L12 Pd3Pt (Pm-3m, No. 221) by SevenNet-0 (machine-learned potential) -> bulk modulus K 172 GPa
Co2GeSi (001) surface (P21, No. 4), 8.9 Å film by DFT (LDA) -> WF 4.8 eV
MgO4Zn3 (010) surface (Amm2, No. 38), 11.7 Å film by DFT-PBEsol -> ionisation energy 6.0 eV
SeTeZn2 (P2, No. 3) by DFT-PBEsol -> cell parameter a 7.110 Å, unit-cell parameter b 4.107 Å, cell length c 9.275 Å, ρ 6.205 g cm⁻³, avg. NN distance rNN 2.519 Å, β (conventional cell) 90.19 deg
Co3Fe (Pm-3m, No. 221) by EAM (force field) -> polycrystalline P-wave velocity 5.148 km s⁻¹, transverse elastic wave velocity in the polycrystal 2.415 km s⁻¹, Debye temperature (elastic) 361.0 K
BiLi2NbO6 (R-3, No. 148), neutral Li-site vacancy (V_{Li}), 40-atom cell, from the pure elements by DFT-PBE (remark: doubtful: it includes the strain energy of another functional's geometry) -> ΔEf 5.1 eV
Hg2O4Si (Fddd, No. 70) by PBE+D3(BJ) -> cell parameter a 6.591 Å, unit-cell parameter b 11.07 Å, cell length c 11.24 Å, ρ 7.987 g cm⁻³, avg. NN distance rNN 1.764 Å, average spacing between adjacent layers 2.768 Å
HfO9Pb3SnZr (Pm, No. 6) by DFT-PBE (remark: doubtful: it includes the strain energy of another functional's geometry) -> formation energy referenced to the Amm2 phases of Pb3ZrSn2O9 and Pb3ZrHf2O9 -4.490 meV atom⁻¹
S6SeSn4Te (R3m, No. 160) by DFT-PBEsol -> transverse elastic wave velocity in the polycrystal 2.172 km s⁻¹, Debye temperature (elastic) 246.3 K
Ni4ZnZr (F-43m, No. 216), substitutional Hf impurity at the Zr site (Hf_{Zr}), 1 in 4 by DFT-PBEsol -> cell parameter a 6.673 Å, average of the 16 shortest interatomic distances from the doping site 2.789 Å, volume change per atom -0.354 %
Ca2CdPd (010) surface (Amm2, No. 38), 4.2 Å film by DFT-PBE -> D(E) averaged from about 0.2 eV below to about 0.2 eV above EF 0.550 states/eV per atom
Cd3Mg3S4Se2 (P3m1) by SevenNet-0 (machine-learned potential) -> bulk modulus K 49 GPa
L12 AuCu3 (Pm-3m, No. 221) by DFT-PBE (remark: doubtful) -> ⟨vF⟩ 8.358 10⁵ m/s
willemite-II silicon nitride (I-43d, No. 220), substitutional Ga impurity at the Si site (Ga_{Si}), 1 in 12 by DFT-PBE -> calculated electronic gap between occupied and empty levels 0.000 eV
Ga3As2Sb (Imm2) by PBE0@PBE -> calculated energy band gap 1.3 eV
AuSi3Sr (100) surface (I4mm, No. 107), 4.4 Å film by r2SCAN+D3(BJ) -> calculated energy band gap 0.0 eV [measured: bulk AuSi3Sr (I4mm): band gap 0 eV (a metal, no gap)]
diamond-cubic germanium (Fd-3m, No. 227), substitutional As (As_{Ge}), 1 in 32 by MS2 (remark: doubtful: it includes the strain energy of another functional's geometry) -> substitutional energy 0.7 eV
O4SiSn (C2221, No. 20) by hybrid DFT (HSE06) -> calculated energy band gap 4.8 eV
magnesium phosphide (Mg3P2) (P-3m1, No. 164) by HSEsol -> calculated energy band gap 1.8 eV [measured: Mg3P2 (Ia-3): band gap 1.6 eV (approximate value)]
AlAs4In4P (11-20) surface (R3m, No. 160), 8.6 Å film by PBE+D3 -> EA 3.9 eV
Al3As7Ga4 (Cm, No. 8), neutral As-site vacancy (V_{As}) (site 4 of 7), 28-atom cell, from the pure elements by DFT (LDA) -> ΔEf 3.2 eV
B8Re3W (Cm, No. 8), neutral Re-site vacancy (V_{Re}) (site 1 of 2), 24-atom cell, from the pure elements by DFT-PBEsol -> ΔEf 5.9 eV
Hf3ZrO8 (P-4m2), neutral F interstitial, 48-atom cell, from the pure elements by DFT (LDA) -> ΔEf 0.3 eV
KI, (001) film, about 11 Å thick, with Rb for the outermost K by HSE06@PBE -> ionisation energy 6.2 eV
CsF4N4RbRe2 (C2, No. 5) by PET-MAD-S 1.6 (machine-learned potential) -> maximum zone-centre vibrational frequency of the computational cell 1067 1/cm
SSb2SeTe (P21/m, No. 11), 2D slab, 2 layers by PBEsol+D3(BJ) -> EA 4.7 eV
hcp Cu (P63/mmc), (0001) surface, 6.2 Å film by MACE-MPA-0 (machine-learned potential) -> surface energy per unit area 1.2 J m⁻² [measured: Cu (Fm-3m): mean surface energy 1.67 J/m²]
S3Si2Te (C2, No. 5), neutral S-site vacancy (V_{S}) (site 1 of 2), 36-atom cell by DFT-PBE -> mean outward relaxation of the nearest neighbours around the defect -0.374 Å, largest displacement of a host atom 0.593 Å
AlGaSr (P-6m2, No. 187) by DFT (LDA) -> calculated energy band gap 0.0 eV
chromium(III) oxychloride (CrOCl), substitutional Fe impurity at the Cr site (Fe_{Cr}) in a sheet, 1 in 8 by DFT (r2SCAN) -> cell spin magnetic moment 26 μB, largest on-site spin moment 3.864 μB
Ge3Si (R3m, No. 160) by HSE06@PBE -> calculated minimum direct energy gap 1.077 eV
BiSbTe3 (P2/m, No. 10) by SevenNet-0+D3(BJ) (machine-learned potential) -> heat of formation -0.2 eV per atom